MACE-MPA-0 (machine-learned potential) predicts that Bi2MnFeO6 (space group R3) has a volume of 12.7 Å³/atom. r2SCAN predicts that Li5AsO (space group F-43m) has a mean electron mass of 0.17 m_e. PBEsol predicts that B2 ZrRu (space group Pm-3m) has a volume of 16.9 Å³/atom. In the lab, it shows a volume of 17.21 Å³/atom (diffraction). PBEsol predicts that Sn2Si2CGe3 (space group Amm2) (+0.5% uniaxial strain along [010]) has a lattice constant a of 3.935 Å, a lattice constant b of 7.784 Å, a lattice constant c of 11.14 Å, a density of 5.095 g/cm³, a mean distance to the nearest neighbour of 2.260 Å and a shortest distance from Sn to its first shell of neighbours of 2.366 Å. PBEsol predicts that CdAg2Sn (space group Fm-3m) has a density of states within about 0.2 eV of the Fermi level of 0.318 states/eV per atom and a mean Fermi velocity of 10.64 10⁵ m/s. rigid-ion Morse (force field) gives ordered BaTi0.5Zr0.5O3 (space group P4/mmm, No. 123) (at 4.5 GPa) a volume of 13.5 Å³/atom. SevenNet-l3i5 (machine-learned potential) gives Zn2HfSiO6 (space group R3) an energy of formation of -2.31 eV/atom. PBE gives wurtzite BeTe (space group P63mc, No. 186) a density of 4.996 g/cm³, a mean distance to the nearest neighbour of 2.449 Å, a lattice constant a of 3.990 Å, a lattice constant c of 6.586 Å and a shortest distance from Be to another atom of 2.449 Å. Experimentally, BeTe (F-43m) has a density of 5.09 g/cm³. PBE predicts that In4GaAlSb6 (space group Pm, No. 6) has an energy of formation of -0.13 eV/atom. PBEsol gives Cu2O (space group Pn-3m) a volume of 12.5 Å³/atom. When it is measured, the volume is 12.97 Å³/atom (diffraction). rev-vdW-DF2 gives WMoN2 (space group Pmm2) (+6.75% shear strain between [010] and [100]) a density of states within about 0.2 eV of the Fermi level of 0.553 states/eV per atom, a mean Fermi velocity of 5.025 10⁵ m/s, an energy relative to the unstrained cell of 17.75 meV/atom and a shear stress of 7.966 GPa. r2SCAN predicts that Ga2PSb (space group P-4m2) (+3% biaxial strain in the (001) plane) (remark: without LO-TO splitting) has a top optical phonon of 312 cm-1. PBE predicts that AlGaO3 (space group Cm, No. 8) has a density of 4.664 g/cm³, a mean distance to the nearest neighbour of 1.842 Å, a lattice constant a of 12.19 Å, a lattice constant b of 3.010 Å, a lattice constant c of 5.789 Å and a β of the conventional cell of 103.9 °. PBE predicts that NbSiC2 (space group P3m1, No. 156) (biaxially strained by -1.2% in the (11-20) plane) has a strain normal to the (11-20) plane of 0.877 %. PBE predicts that MoWO5 (space group Amm2, No. 38) has a volume of 13.3 Å³/atom. PBE+D3(BJ) gives TiSnS2Se2 (space group P3m1) (on the lattice of HfSnS2Se2) a calculated band gap of 0.28 eV.